Simulation summary

1. Sr4Te3 in R-3m, under an applied pressure of 1 GPa: r2SCAN+rVV10 average volume per atom 39 A^3/atom
2. sodium tetrafluoroaurate in C2/m: r²SCAN average volume per atom 15 A^3/atom [experiment: NaAuF4 (I4/mcm): volume 13.90 Å³/atom (diffraction)]